crystal; symmetry; system; theory; remark; cell volume per atom [Å^3/atom]; experiment
B19 IrMo; Pmma, No. 51; uniaxial strain ∥ [010]: -2%; PBEsol; -; 14.4; unstrained IrMo (Pmma): volume 14.64 Å³/atom (diffraction)
CaO6SrTi2; P4mm, No. 99; (001) biaxial strain, ε = +2.4%; rigid-ion Morse (force field); doubtful; 12.1; -
Co3GeSi2Ti3; P-62m, No. 189; uniaxial strain ∥ [1-100]: +1%; MACE-MPA-0 (machine-learned potential); -; 13.3; -
Ge2Si; P-3m1; -; GFN1-xTB (tight binding); -; 23.5; -
NbO6Sc2Sr; R32, No. 155; under 1.5 GPa; PET-OMat-S (machine-learned potential); -; 13.0; -
GaN; P63/mmc; -; LDA; -; 15.0; GaN (P63mc): volume 11.52 Å³/atom (diffraction)
zinc-blende CSn; -; -; PBEsol; -; 15.9; -
Ta3VO10; Pm; +2.4% biaxial strain in the (001) plane; PET-OMat-S (machine-learned potential); -; 14.2; -